Task: estimate the PBEsol result for O6 Pb2 Sc1 Ta1 in Amm2, no. 38 (uniaxially strained by -0.5% along [001]).
Answer: volume 14 Å3/atom

Task: estimate the optB86b-vdW result for WP2 in Pa-3 (remark: doubtful: it includes the strain energy of another functional's geometry).
Answer: total energy with respect to the C2/m structure 767.6 meV atom⁻¹

Q: What does rev-vdW-DF2 give for Fe2SSe in P4mm?
A: The density of states within about 0.2 eV of the Fermi energy is 0.631 states/eV per atom and the average electron speed at the Fermi level is 2.734 10⁵ m/s.

Q: What does EAM (force field) give for Al2 Pb1 in P-3m1, no. 164?
A: The bulk modulus B is 59 GPa.

Task: estimate the PBEsol result for GaAlNAs in P3m1 (+1.6% biaxial strain in the (0001) plane).
Answer: volume 16 Å3/atom

Q: What does PBEsol give for VFeC in P3m1?
A: The density of states within about 0.2 eV of the Fermi energy is 0.957 states/eV per atom, the average electron speed at the Fermi level is 2.286 10⁵ m/s and the largest single-site spin moment (m_max) is 0.914 μB.

Task: estimate the r2SCAN result for orthorhombic PtSi in Pnma.
Answer: bulk modulus B 190 GPa

Task: estimate the r2SCAN result for rock-salt BaSe.
Answer: melting point 2295 K
When it is measured, the melting point is 2053 K (phase diagram).

Task: estimate the PBEsol result for Hf1 Li8 O6 in R-3, no. 148 (-1.2% biaxial strain parallel to (11-20)).
Answer: theoretical band gap Eg 5.5 eV

Q: What does r2SCAN give for a sheet of CrMoO6 (+1% biaxial strain in its plane)?
A: The average electron effective mass is 1.11 m_e.

Task: estimate the PBEsol result for Hf1 S4 Zr1 in I-4m2, no. 119.
Answer: bulk modulus B 58 GPa

Q: What does WC give for rock-salt ZnO in Fm-3m, no. 225 (+1.6% biaxial strain parallel to (001))?
A: The hole eff. mass (directional harmonic avg.) is 0.759 m_e.
In experiments on unstrained ZnO (P63mc), the hole mass is 0.59 m_e (overall value).

Q: What does PBEsol give for PtPd3Ge4 in Pm (-3% biaxial strain in the (001) plane)?
A: The volume is 16 Å3/atom.

Q: What does PBE give for O4 Ti1 Zr1 in I-4m2, no. 119?
A: The volume is 13 Å3/atom.

Task: estimate the PBEsol result for Al2 As1 Ga1 P2 in P3m1, no. 156.
Answer: E_f -0.5 eV atom⁻¹

Q: What does MACE-MPA-0 (machine-learned potential) give for Cs1 Ga1 O1 Se1 in Pmm2, no. 25 (at p = 1 GPa)?
A: The volume is 26 Å3/atom.

Task: estimate the PBE+D3(BJ) result for Au2 Cl1 H2 P1 in Pm, no. 6.
Answer: volume 18 Å3/atom

Q: What does PBE+U give for Eu2PrAlO5 in Cmc21?
A: The E_f is -3.4 eV atom⁻¹.

Q: What does HSE06@PBE give for cubic Ca3PCl3 (shear strain of +2.4% between the [110] and [001] directions)?
A: The theoretical minimum vertical band gap is 2.792 eV.

Q: What does PBE+D3(BJ) give for Si2GeO6 in C222 (-1% biaxial strain in the (010) plane)?
A: The volume is 15 Å3/atom.

Q: What does MACE-MPA-0 (machine-learned potential) give for S4 Se3 Zn7 in R3m, no. 160 (-2.4% biaxial strain parallel to (0001))?
A: The volume is 21 Å3/atom.

Task: estimate the PBEsol result for Al1 O3 Sc1 in R-3c, no. 167 (at p = 5 GPa).
Answer: volume 9 Å3/atom
Experimentally, Al1 O3 Sc1 (Pnma) at ambient pressure has a volume of 9.30 Å³/atom (diffraction).

Q: What does PBEsol give for Ge1 Mg1 N2 in P3m1, no. 156?
A: The VRH shear modulus G is 71.68 GPa, the modulus of elasticity (Hill average) is 183.5 GPa, the elastic stiffness constant C11 is 251.5 GPa, the elastic stiffness constant C12 is 98.04 GPa and the elastic stiffness constant C13 is 68.02 GPa.

Q: What does PBEsol give for Ir1 P3 in Im-3, no. 204 (keeping the IrAs3 lattice)?
A: The theoretical band gap Eg is 0.3 eV.

Q: What does BLYP+D3 give for Cd2 Mg2 O7 Zn3 in R3m, no. 160 (+1.2% biaxial strain parallel to (0001))?
A: The E_strain is 2.410 meV atom⁻¹ and the direction-averaged in-plane stress σip (positive for tension) is 2.092 GPa.

Task: estimate the PBE result for Cu2Mn2AsSb in P21/m (-1.5% uniaxial strain along [100]).
Answer: length of lattice vector a 6.308 Å, length of lattice vector b 3.916 Å, lattice parameter c 7.777 Å, crystallographic density Dx 7.497 g/cm3, ⟨dNN⟩ 2.551 Å and minimum distance from Sb to its nearest neighbors 2.663 Å

Task: estimate the PBEsol result for Hf2 O6 Ti1 in P-3m1, no. 164 (keeping the Hf2ZrO6 lattice).
Answer: hole eff. mass (directional harmonic avg.) 0.697 m_e

Q: What does r²SCAN+rVV10 give for Hf1 Pt1 Se4 in P2/m, no. 10 (remark: doubtful: the gap is so narrow that the bands may be inverted)?
A: The hole eff. mass (directional harmonic avg.) is 0.317 m_e.

Q: What does r2SCAN give for As4 Cd2 Sb1 Ta1 in Pmm2, no. 25?
A: The volume is 28 Å3/atom.

Q: What does r2SCAN give for NaCl-type BaS (+0.5% biaxial strain parallel to (001))?
A: The theoretical band gap Eg is 2.5 eV.
In the lab, unstrained BaS (rock salt, Fm-3m) shows a band gap of 3.78 eV (indirect).

Q: What does GFN1-xTB (tight binding) give for Bi2 Se1 Te1 in P3m1, no. 156 (+1% biaxial strain parallel to (0001))?
A: The volume is 29 Å3/atom.

Task: estimate the PET-OMat-S (machine-learned potential) result for Ge1 Pt2 in Pnma, no. 62.
Answer: volume 16 Å3/atom